| compound | space group | case | method | volume [Å³ per atom] | measured |
|---|---|---|---|---|---|
| zincblende boron monophosphide | #216 | - | PBE | 12 | volume = 11.68 Å³/atom (diffraction) |
| AlGa3O6 | #146 | -0.8% biaxial strain in the (10-10) plane | GFN1-xTB (tight binding) | 10 | - |
| Na2GeO3 | Cmc21 | at 20 GPa | PBEsol | 10 | Na2GeO3 (Cmc21) at ambient pressure: volume = 13.83 Å³/atom (diffraction) |
| CoPt3GeSi3 | #6 | - | PBE | 15 | - |
| CoPt3Ni2 | #12 | +1.5% biaxial strain in the (001) plane | EAM (force field) | 13 | - |
| Zr2S3Se | #156 | - | rev-vdW-DF2 | 23 | - |
| Cu2CdSnO4 | P-3m1 | - | PET-OMat-S (machine-learned potential) | 15 | - |
| tetragonal sodium metatantalate | #127 | - | PBE | 12 | NaTaO3 (Pnma): volume = 11.74 Å³/atom (diffraction) |
| TaGe2 | P6222 | - | PBE | 17 | volume = 15.79 Å³/atom (diffraction) |
| Y3Sc2InN6 | #10 | +0.75% uniaxial strain along [100] | PBEsol | 13 | - |
| matlockite PbFCl | - | - | PBE | 21 | volume = 20.31 Å³/atom (diffraction) |
| Zn2SSe | #160 | -0.8% uniaxial strain along [0001] | PBE | 22 | - |